First-principles data

MnFePtNi [Imm2] / r2SCAN meta-GGA (remark: doubtful: it relaxed to a cell whose proportions differ from the given one's by over 8%) / magnetic moment per atom: 0.0 Bohr magnetons per atom
Fe₂Pt₃Ni₂ [I4mm] / GGA-PBEsol / magnetic moment per atom: 1.1 Bohr magnetons per atom
WFe2Ni [P4/mmm], -0.8% biaxial strain in the (001) plane / DFT-LDA / magnetic moment per atom: 0.0 Bohr magnetons per atom
Pt₃PdNi₄ [P4mm] / GGA-PBEsol / magnetic moment per atom: 0.5 Bohr magnetons per atom
VTiTaO₆ [P4₂nm] / PBEsol+SOC / magnetic moment per atom: 0.2 Bohr magnetons per atom
TiMnO3 [R3c], at 7.5 GPa / r2SCAN meta-GGA / magnetic moment per atom: 0.0 Bohr magnetons per atom
Co₃CuAl₃ [R3m], +3% strain along [0001], no Poisson relaxation / GGA-PBEsol (remark: doubtful) / magnetic moment per atom: 0.3 Bohr magnetons per atom
VCu₇ [Fm-3m] / r2SCAN meta-GGA / magnetic moment per atom: 0.4 Bohr magnetons per atom
RbSbV₂O₆ [I-42m], at 3 gigapascals / GGA-PBEsol / magnetic moment per atom: 0.0 Bohr magnetons per atom
PdPtMnTe6 [P312] / BLYP / magnetic moment per atom: 0.3 Bohr magnetons per atom
Cr7Pb [I4/mmm] / SOGGA (remark: doubtful) / magnetic moment per atom: 0.2 Bohr magnetons per atom
BaMn₂As₂O [P4/mmm], parallel spins / AM05 / magnetic moment per atom: 1.1 Bohr magnetons per atom
KVSe₂O₈ [C2/m], lattice parameters set to KVS₂O₈ values / LDA+U+SOC / magnetic moment per atom: 0.2 Bohr magnetons per atom
LuFeC2 [P4/nmm] / mBEEF / magnetic moment per atom: 0.4 Bohr magnetons per atom
PuIr₂Si₂ [P4/nmm], +0.75% [110] uniaxial strain / GGA-PBEsol (remark: not the ground state) / magnetic moment per atom: 1.0 Bohr magnetons per atom
CoNi2In [I-4m2] / r2SCAN+rVV10 / magnetic moment per atom: 0.6 Bohr magnetons per atom
TiCo₅Ni₄ [P4/mmm] / GGA-PBEsol / magnetic moment per atom: 0.9 Bohr magnetons per atom
Ti2Cu3 [P4/nmm], +1.12% shear strain between [100] and [001] / r2SCAN meta-GGA / magnetic moment per atom: 0.1 Bohr magnetons per atom
Mn4NiGa5 [P4/mmm] / v2-sregTM / magnetic moment per atom: 1.0 Bohr magnetons per atom
Pt7Ni4 [P-1], +2% biaxial strain in the (010) plane / r2SCAN meta-GGA / magnetic moment per atom: 0.6 Bohr magnetons per atom
Co₂Ag₃Al₃ [P4/mmm], at 2.5 gigapascals / HSEsol / magnetic moment per atom: 0.3 Bohr magnetons per atom
Fe3Ni2 [I4/mmm] / WC / magnetic moment per atom: 1.8 Bohr magnetons per atom [lab value: Fe0.6Ni0.4 (alloy, Fm-3m): saturation moment per atom 1.78 μB (magnetisation)]
MnCr₂O₈ [P-3], ↑↑↓ spin order / HSE06 hybrid DFT / magnetic moment per atom: 0.1 Bohr magnetons per atom
BaCrPO₆ [P312], lattice parameters set to BaMoPO₆ values / GGA-PBEsol / magnetic moment per atom: 0.1 Bohr magnetons per atom